According to DFT-PBE, KBaCaTaO5 (P4/nmm) has a formation energy from the elements of -2.60 eV/atom.
At the DFT-r2SCAN level, ZrTi2BeN (Cmcm, no. 63) shows a formation energy from the elements of -0.91 eV/atom.
At the r²SCAN+D4 level, LaO(OH) (P2_1, no. 4) shows a formation energy from the elements of -2.82 eV/atom.
At the r²SCAN+U+rVV10 level, Mn2WO6 (P6_322, no. 182) shows a formation energy from the elements of -2.03 eV/atom.
At the r²SCAN+U level, K2MgCrF6 (P4/mmm) shows a formation energy from the elements of -3.22 eV/atom.
According to r²SCAN+rVV10, ScSi2O5(OH) (P-1, no. 2) has a formation energy from the elements of -2.96 eV/atom.
At the r²SCAN+U level, Cr2F5 (Imma, no. 74) shows a formation energy from the elements of -2.85 eV/atom.
At the r²SCAN+rVV10 level, TlLuCdTe3 (Cmcm) shows a formation energy from the elements of -0.91 eV/atom.
At the r²SCAN+rVV10 level, Cd3Sb2 (P21/m) shows a formation energy from the elements of -0.05 eV/atom. In the lab, Cd3Sb2 (phase not stated) shows a formation enthalpy of -4 kcal/mol.
According to DFT-r2SCAN, Fe7Rh2Pd3 (P-4m2, no. 115) has a formation energy from the elements of -0.10 eV/atom.
According to DFT-r2SCAN, Sc2P (R-3m, no. 166) has a formation energy from the elements of -1.07 eV/atom.
According to r²SCAN+D4, (S6)2(SCl3)(AsCl6) (R3, no. 146) has a formation energy from the elements of -0.19 eV/atom.
At the DFT-r2SCAN level, Mn3NbO6 (P1) shows a formation energy from the elements of -2.33 eV/atom.
At the DFT-r2SCAN level, LiAgSnF6 (P-31c, no. 163) shows a formation energy from the elements of -2.46 eV/atom.
At the rev-vdW-DF2 level, CsSrI3 (P4/mmm, no. 123) shows a formation energy from the elements of -1.64 eV/atom.
At the r²SCAN+U level, La3NiO6 (P2/m, no. 10) shows a formation energy from the elements of -3.06 eV/atom.
According to DFT-r2SCAN, Fe2CoRhIr2 (P-3m1, no. 164) has a formation energy from the elements of -0.09 eV/atom.
According to r²SCAN+U, LuMnF6 (C2/c, no. 15) has a formation energy from the elements of -3.50 eV/atom.
According to DFT-r2SCAN, LiBaMg3 (C2, no. 5) has a formation energy from the elements of -0.05 eV/atom.
According to r²SCANh, PoO2 (Pbcn) (no spin) has a formation energy from the elements of -1.04 eV/atom. Experiment gives PoO2 (Fm-3m) a formation enthalpy of -60 kcal/mol, or -0.867 eV/atom (298 K).
According to DFT-r2SCAN, Be2C (Fm-3m, no. 225) has a formation energy from the elements of -0.29 eV/atom. Experiment gives it a formation enthalpy of -28 kcal/mol (298 K).
At the r²SCAN+rVV10 level, Cu2SnBr6 (P-1, no. 2) shows a formation energy from the elements of -0.57 eV/atom.
According to DFT-r2SCAN, FeRhAs (Pnma, no. 62) has a formation energy from the elements of -0.20 eV/atom.
At the DFT-r2SCAN level, Lu4W3Mo3O24 (P2_12_12, no. 18) shows a formation energy from the elements of -2.77 eV/atom.
At the DFT-r2SCAN level, CsPtF6 (R-3m) shows a formation energy from the elements of -1.95 eV/atom.
According to r²SCAN+rVV10, NaBiS2 (R-3m, no. 166) has a formation energy from the elements of -0.89 eV/atom.
At the r²SCAN+rVV10 level, Gd3Cu3Sb4 (I-43d, no. 220) shows a formation energy from the elements of -0.84 eV/atom.
According to DFT-r2SCAN, LiMnO2 (C2, no. 5) has a formation energy from the elements of -2.16 eV/atom. Experimentally, LiMnO2 (Pmmn) has a formation enthalpy of -839.4 kJ/mol (powder, 300 K).
According to DFT-r2SCAN, Rb2SbCl6 (C2/m, no. 12) has a formation energy from the elements of -1.56 eV/atom.
According to DFT-r2SCAN, AgNO3 (Pnma) has a formation energy from the elements of -0.26 eV/atom. As measured, AgNO3 (Pbca) has a formation enthalpy of -124 kJ/mol (298 K).
At the r²SCAN+rVV10 level, Zr4Sb5 (P6_3/mcm, no. 193) shows a formation energy from the elements of -0.59 eV/atom.
At the r²SCAN+rVV10 level, Li2CdCl4 (Cmmm, no. 65) shows a formation energy from the elements of -1.81 eV/atom.